Computed values

tetragonal tungsten bronze K2LaNb5O15 (space group No. 127) (-2.4% isotropic strain within the (001) plane) was studied in GGA-PBEsol (remark: without LO-TO splitting), where its highest-frequency Γ mode without LO–TO splitting equals 956 1/cm.
Within r²SCAN, potassium lead tribromide (KPbBr3) (space group No. 62) is found to have a mean atomic volume of 33.6 Å³ per atom.
Measurements on unstrained Cr3Se4 (C2/m) find an ordered moment of 4 μB (for Cr, 4.2 K, Cr I site). Within GGA-PBEsol, Cr3Se4 (space group P-1) (+1.5% biaxial strain in the (001) plane) is found to have a density of states within about 0.4 eV of the Fermi energy of 0.492 states/eV per atom, a largest on-site spin moment of 2.711 μB, an E_strain of 2.555 meV per atom and a mean in-plane stress σ∥ (positive = tensile) of 1.564 GPa.
Al2BaGeO6 (space group No. 148) was studied in GGA-PBEsol, where its minimum optical phonon frequency ω_min at the Γ point (imaginary modes negative) equals 68.98 1/cm.
Measurements on Ni3Al (Pm-3m) find a formation enthalpy of -160 kJ/mol (give or take 0.017, at room temperature, by solution calorimetry). gamma′-Ni3Al (space group Pm-3m) was studied in r²SCAN (remark: doubtful: it includes the strain energy of another functional's geometry), where its E_form equals -0.43 eV per atom.
Within HSE, AuCuV10 (space group No. 12) (strained +4.5% in shear between [010] and [100]) is found to have a density of states within about 0.4 eV of the Fermi energy of 0.668 states/eV per atom, an E_strain of 5.470 meV per atom and a shear stress τ of 2.946 GPa.
BrO6SrTl (space group No. 149) was studied in GGA-PBEsol (remark: without LO-TO splitting), where its highest-frequency Γ mode without LO–TO splitting equals 633 1/cm.
Within N12, Au2AlInO4 (space group R-3m) (on the lattice of Au2AlGaO4) (remark: doubtful: the gap is so narrow that the bands may be crossed or inverted) is found to have a theoretical minimum direct energy gap of 1.874 eV.
In6P4AsSb (space group P3m1) (at 3 GPa) was studied in r²SCAN, where its dilatation ΔV/V equals -4.391 %.
Measurements on MgGeO3 (Pbca) find an optical gap of 5.68 eV (polycrystal, 295 K, diffuse reflectance). post-perovskite magnesium metagermanate was studied in HSE, where its theoretical minimum direct energy gap equals 4.835 eV.
Within PET-OMAD-S (machine-learned potential), As2Ga6N3P (space group No. 156) is found to have a mean atomic volume of 16.2 Å³ per atom.
ordered V6CrSi0.5Ge0.5 (space group No. 202) was studied in vdW-DF2, where its mean atomic volume equals 13.8 Å³ per atom.
As2KSn2 (space group No. 166) was studied in PET-MAD-S 1.6 (machine-learned potential), where its Hill-averaged shear modulus GH equals 18.14 GPa, its isotropic Young's modulus in the Voigt–Reuss–Hill (VRH) scheme equals 46.69 GPa, its C11 equals 68.46 GPa, its C12 equals 32.43 GPa, its C13 equals 17.52 GPa and its C33 equals 60.41 GPa.
Within HSE, Cu2TaW3 (space group No. 65) is found to have a density of states within about 0.2 eV of the Fermi energy of 0.549 states/eV per atom, a Hill-averaged shear modulus GH of 77.20 GPa, an isotropic Young's modulus in the Voigt–Reuss–Hill (VRH) scheme of 207.4 GPa, a polycrystalline Poisson's ratio ν (Hill average) of 0.343, a longitudinal sound speed in the polycrystalline material of 4.523 km/s and an aggregate shear-wave velocity VS of 2.209 km/s.
Within GW (G0W0 from r²SCAN), In2Ga3P4As (space group Cm) (at 6 GPa) is found to have a theoretical minimum direct energy gap of 2.200 eV.
Within GGA-PBEsol, Cl6Mg2Pb (space group No. 162) (+1.5% isotropic strain within the (0001) plane) is found to have a mean atomic volume of 24.9 Å³ per atom.